DFT results

Mg2SiO4 (I-42d), neutral oxygen vacancy defect, relative to the pure elements, supercell of 56 atoms / r²SCAN / formation energy: 6.43 eV
TiCo (Cmcm) / r²SCAN / formation energy: -0.31 eV/atom; vs experiment: TiCo (Pm-3m): formation enthalpy = -82.6 kJ/mol, or -0.428 eV/atom (298 K, direct synthesis calorimetry)
ordered GaP0.2As0.4Sb0.4 (I-4m2), (100) surface, 8.2-Å-thick slab / optB88-vdW (remark: doubtful: it includes the strain energy of another functional's geometry) / surface energy: 0.62 J/m2
ordered Y2Se1.5S0.5Te (C2) / HSE06 / formation energy: -2.04 eV/atom
ordered Bi2S0.5Te2Se0.5 (Cm) / HSE06+D3 / density: 7.478 g/cm³ / mean distance to the nearest neighbour: 2.949 Å / lattice constant a: 20.63 Å / lattice constant b: 4.275 Å / lattice constant c: 7.401 Å / β of the conventional cell: 97.40 °
Cs2SbOF5 (I4mm) / HSE06 / lattice constant a: 6.409 Å / lattice constant c: 10.03 Å
Nb (P63/mmc), Mo substituting for Nb (16-fold site), 1 in 36 / HISS / density of states within about 0.4 eV of the Fermi level: 0.465 states/eV per atom
YTiPt (P-62m) / rev-vdW-DF2 (remark: doubtful: it includes the strain energy of another functional's geometry) / formation energy: -0.84 eV/atom
TiNb6Ga (Amm2), aluminum substitutional on gallium, 1/4 substitution / r2SCAN+SOC (remark: doubtful: it includes the strain energy of another functional's geometry) / substitution energy: 0.11 eV
Ti7Rh (Immm), (100) surface, 4.6-Å-thick slab / vdW-DF2 / density of states within about 0.2 eV of the Fermi level: 1.710 states/eV per atom
MgSc4Al5 (P4/mmm), (110) surface, 8.9 Å film / PBEsol / surface energy: 1.24 J/m2
quadruple perovskite BiMn7O12 (Cm), neutral manganese vacancy defect (site 3 of 5), 40-atom host supercell / LDA / density of states within about 0.4 eV of the Fermi level: 0.213 states/eV per atom / spin polarisation near the Fermi level: 89.20 % / net spin moment of the cell: 48.99 μB / largest spin moment on one atom: 4.064 μB
MgAu8Al2 (C2/m), (110) surface, 7.7-Å-thick slab / HSEsol (remark: doubtful) / density of states within about 0.2 eV of the Fermi level: 0.247 states/eV per atom
Sc2Ru3Ni (R-3m) / PBEsol / density of states within about 0.4 eV of the Fermi level: 0.834 states/eV per atom
K2H2MnOF5 (P21/m), sulfur substitutional on oxygen, 1/4 substitution / HSE06 (remark: not the ground state) / substitution energy: 2.97 eV
MgY2HfO6 (P21/c), neutral Y vacancy, 40-atom cell, from the pure elements / PBEsol / formation energy: 13.00 eV